1. CuGeNbO$_{5}$ (space group P3, no. 143), NSP calculation: r2SCAN meta-GGA volume per atom 11.4 Å3/atom
2. CoAg$_{4}$S$_{3}$ (space group P$\bar{1}$, no. 2): r2SCAN+rVV10 volume per atom 19.5 Å3/atom
3. TiLa$_{3}$O$_{6}$ (space group P$\bar{1}$, no. 2): r2SCAN+U volume per atom 14.5 Å3/atom
4. CoO$_{2}$ (space group Pbcn, no. 60): r2SCAN+U volume per atom 8.4 Å3/atom [experiment: CoO2 (Cm): volume = 10.12 Å³/atom (diffraction)]
5. V4As3 (space group Cmcm): DFT (PBEsol) volume per atom 14.3 Å3/atom [experiment: V4As3 (C2/m): volume = 15.09 Å³/atom (diffraction)]
6. MoY$_{3}$N$_{5}$ (space group P4/nmm, no. 129): r2SCAN meta-GGA volume per atom 15.3 Å3/atom
7. InCuCa$_{2}$ (space group C2/m, no. 12): r2SCAN meta-GGA volume per atom 28.1 Å3/atom
8. OsScPb$_{2}$O$_{6}$ (space group C2/m, no. 12): r2SCAN meta-GGA volume per atom 13.0 Å3/atom
9. V$_{2}$GaO$_{6}$ (space group Cm, no. 8): HSE06 hybrid DFT volume per atom 14.7 Å3/atom
10. VMnO$_{3}$-II: r2SCAN+U volume per atom 10.0 Å3/atom
11. Sc2Ga3N5 (space group Pmn21): r2SCAN meta-GGA volume per atom 11.5 Å3/atom
12. Rh$_{9}$Zr$_{2}$Sc$_{5}$Y$_{4}$B$_{16}$ (space group P6/mmm, no. 191): DFT (PBEsol) volume per atom 12.4 Å3/atom
13. ordered ZnTe$_{0.5}$S$_{0.5}$ (space group Pca2$_{1}$, no. 29): r2SCAN+rVV10 volume per atom 23.4 Å3/atom
14. BeZn$_{4}$O$_{5}$ (space group Cc, no. 9): r2SCAN meta-GGA volume per atom 10.6 Å3/atom
15. InYBa$_{3}$Sb$_{4}$ (space group P$\bar{4}$3n, no. 218): r2SCAN meta-GGA volume per atom 38.2 Å3/atom
16. Ni$_{2}$MnLa (space group R$\bar{3}$m, no. 166): r2SCAN meta-GGA volume per atom 18.4 Å3/atom
17. MgV2O5 (space group Cmcm): r2SCAN meta-GGA volume per atom 12.6 Å3/atom
18. TiSbO3(CO2) (space group Cm): r2SCAN+U+rVV10 volume per atom 16.1 Å3/atom
19. La3O4 (space group P63/mmc): r2SCAN meta-GGA volume per atom 18.6 Å3/atom
20. SnCr$_{2}$BaS$_{5}$ (space group P$\bar{1}$, no. 2): r2SCAN meta-GGA volume per atom 24.7 Å3/atom
21. CoSrO$_{2}$F (space group P4/nmm, no. 129): r2SCAN+U volume per atom 13.7 Å3/atom
22. Al$_{3}$BiTe$_{6}$ (space group P$\bar{1}$, no. 2): r2SCAN+rVV10 volume per atom 35.0 Å3/atom
23. SbTe$_{3}$ (space group P1, no. 1): r2SCAN+rVV10 volume per atom 34.0 Å3/atom
24. NaSrNbVO6 (space group Fdd2): DFT (PBEsol) volume per atom 11.6 Å3/atom
25. PbAuInO5 (space group P4212): r2SCAN+rVV10 volume per atom 12.1 Å3/atom
26. RuErO$_{4}$ (space group P2$_{1}$/c, no. 14): r2SCAN meta-GGA volume per atom 11.7 Å3/atom
27. CdSrFr$_{4}$Te$_{4}$ (space group I222, no. 23): r2SCAN+rVV10 volume per atom 49.5 Å3/atom
28. Sn$_{5}$In$_{2}$V$_{3}$ (space group Fmm2, no. 42): r2SCAN meta-GGA volume per atom 22.9 Å3/atom
29. RbSr2AsI2 (space group P3): r2SCAN meta-GGA volume per atom 42.2 Å3/atom
30. BiPd$_{6}$ (space group R$\bar{3}$m, no. 166): r2SCAN meta-GGA volume per atom 16.2 Å3/atom
31. Y$_{2}$Sr$_{2}$O$_{5}$ (space group P2$_{1}$/m, no. 11): r2SCAN meta-GGA volume per atom 15.5 Å3/atom
32. BaIn2BiSb (space group P-3m1): r2SCAN+rVV10 volume per atom 36.3 Å3/atom